Calculated properties

compound; symmetry; case; theory; remark; result; measured
Ge3Si11; R3m; -; LDA; -; hole mass (harmonic mean over directions) 0.188 m_e; -
wolframite NiWO4; -; (001) in-plane biaxial strain of +2%, no out-of-plane cell relaxation; PBEsol+U; not the ground state; net moment 0.33 μB per atom; -
SbNbO4; Cmc2_1; +1.6% (001) biaxial strain; HSEsol; -; calculated smallest direct gap 3.541 eV; unstrained SbNbO4 (Pna21): band gap 3.1 eV (powder)
TiNbCoSi2; I-4m2; pressurized to 7.5 GPa; HSE06; -; calculated band gap 0.00 eV; -
Sn5GeSi3C; Cm; pressurized to 1 GPa; r2SCAN; -; calculated band gap 0.00 eV; -
Rb2TlInO4; P2/m; +1% (010) biaxial strain; MACE-MPA-0 (machine-learned potential); -; "energy relative to the unstrained cell 1.213 meV/atom; mean in-plane stress, positive in tension 1.139 GPa"; -
Al4NPBi2; Pm; -; HSE06; -; density of states within about 0.2 eV of the Fermi level 0.160 states/eV per atom; -
YZrAu2Ge2; P3m1; -; PBEsol; -; bulk modulus 112 GPa; -
BaAgC2; P4/mmm; -; HSE06; doubtful; mean Fermi velocity 2.531 10⁵ m/s; -
MnRhPtSn; F-43m; -; PET-OMat-S (machine-learned potential); -; volume 16.1 Å³ per atom; -
GaAl3N4; P3m1; -; GW (G0W0 from LDA); -; calculated smallest direct gap 4.883 eV; GaAl3N4 (alloy, P63mc): band gap 5.2 eV (film, doped, 295 K, photoluminescence)
NiGaP; F-43m; -; PBEsol+DMFT; -; "largest lasting moment of a d shell in the paramagnet 0.033 μB; largest instantaneous moment of a d shell 0.979 μB; mass enhancement of the quasiparticles 1.112"; -
CdPbSSe; R3m; -; r2SCAN; -; mean electron mass 0.67 electron masses; -
K2PbSb2; Ibam; -; r2SCAN; -; volume 42.0 Å³ per atom; -
Zn2SnSeS3; Cm; -; M06-SX; -; energy of mixing from Zn2SnSe4 and Zn2SnS4 in the I-42m structure 3.056 meV/atom; -
ScAuTe2; R-3m; -; SCAN; -; energy of formation -0.81 eV per atom; -
SbSe; P-3m1; lattice parameters set to SbS values; r²SCAN+D3(BJ); -; "mean distance to the nearest neighbour 2.800 Å; mean distance from the Se site to its first shell of neighbours 2.851 Å"; -
La2GaGe3; C2; -; vdW-DF2; doubtful: it relaxed to a cell whose proportions differ from the given one's by over 8%; volume 26.8 Å³ per atom; -
CdPt5Sb; P4/mmm; -; HSE06; -; energy of formation -0.42 eV per atom; -
Fe2Co; I4/mmm; pressurized to 8 GPa; HSE06; without LO-TO splitting; top optical phonon 339 cm⁻¹; -
Cd4HgTe5; Imm2; -; r2SCAN; without LO-TO splitting; top optical phonon 152 cm⁻¹; -
Cs2KOCl; P4/mmm; -; HSE06; -; "density 3.384 g/cm³; mean distance to the nearest neighbour 2.973 Å; lattice constant a 5.829 Å; lattice constant c 5.147 Å; mean distance from the Cl site to its 12 nearest neighbours 3.966 Å"; -
Mg3BeSe4; P-43m; -; PBEsol; -; bulk modulus 54 GPa; -
ScAlN2; P-4m2; +1% (110) biaxial strain; DD-RSH-CAM; -; calculated smallest direct gap 4.843 eV; -